First-principles data

Q: What does HSE06+D3(BJ) give for a two-dimensional (2D) nanosheet of HfSe8Ti2V (P2/m, monoclinic) (1 layer)?
A: The magnetization M is 0.1 μB/atom.

Task: estimate the hybrid DFT (HSE06) result for a (100) surface slab of GePtSi2Zr2 (about 8 Å thick (on the ordered crystal's own axes), with Ti for the outermost Ge).
Answer: magnetization M 0.2 μB/atom

Q: What does DFT (r2SCAN) give for a (010)-oriented surface of HfN3VZr (Imm2, orthorhombic) (8.9 Å film)?
A: The magnetization M is 0.4 μB/atom.

Q: What does DFT-PBEsol give for a (10-10) surface slab of Al5V (about 13 Å thick ({11-20} on the underlying hexagonal axes), with Ga for the outermost Al)?
A: The magnetization M is 0.1 μB/atom.

Task: estimate the AM05+SOC result for Ce6CoSn2 (P-62m) (remark: doubtful).
Answer: magnetization M 0.1 μB/atom

Q: What does hybrid DFT (HSE06) give for a (110)-oriented surface of O4SnV (I41md, tetragonal) (9.2 Å film)?
A: The magnetization M is 0.2 μB/atom.

Task: estimate the HSE12s result for MnAuZn2 (I-4m2).
Answer: magnetization M 1.1 μB/atom

Q: What does r2SCAN+rVV10 give for a (001)-oriented surface of CrN5Nb4 (I4/m, tetragonal) (8.6 Å film)?
A: The magnetization M is 0.3 μB/atom.

As measured, CoPt (P4/mmm) has a net moment of 1.2 μB/atom.
Q: What does OFR2 give for L10 CoPt (P4/mmm)?
A: The magnetization M is 1.1 μB/atom.

Q: What does DFT-PBEsol give for a (110)-oriented surface of Al3MnNi2 (P4/mmm, tetragonal) (4.0 Å film)?
A: The magnetization M is 0.5 μB/atom.

Q: What does hybrid DFT (HSE06) give for a (010)-oriented surface of Gd2O7Si2 (P21/c, monoclinic) (11.0 Å film)?
A: The magnetization M is 1.3 μB/atom.

Task: estimate the DFT (r2SCAN) result for a (11-20)-oriented surface of AgCo3Ni2 (P-6m2, hexagonal) (7.6 Å film).
Answer: magnetization M 1.2 μB/atom

Task: estimate the DFT-PBEsol result for a (100) surface slab of AsCoHfZr (about 10 Å thick (on the ordered crystal's own axes), with P for the outermost As).
Answer: magnetization M 0.1 μB/atom

Q: What does DFT (r2SCAN) give for Cl6Cu2Mo (R3, rhombohedral)?
A: The magnetization M is 0.2 μB/atom.

Q: What does r2SCAN+rVV10 give for a (010)-oriented surface of HfMn2O8W (Cmmm, orthorhombic) (3.5 Å film) (remark: not the ground state)?
A: The magnetization M is 0.7 μB/atom.

Q: What does DFT-PBEsol give for a (10-10)-oriented surface of InPdTi (P-62m, hexagonal) (4.4 Å film)?
A: The magnetization M is 0.2 μB/atom.